LuScGaAlO6 [Cm, #8]
functional: GGA-PBE
remark: doubtful
harmonic average of the effective mass of holes over crystal directions: 2.770 m_e

Zr2Ag [I4/mmm], at 4.5 GPa
functional: WC
DOS within ~0.2 eV of E_F: 0.687 states/eV per atom
Fermi-surface average of v_F: 4.094 10⁵ m/s

CdHgSSe [Pmm2, #25]
functional: LDA
compression modulus: 62 GPa

Fe2AlB2 MAB phase
functional: SCAN
magnetic moment per atom: 0.58 μB/atom
lab value: saturation moment per atom = 0.5 μB (orthorhombic AlFe2B2 type, powder, SQUID magnetometry)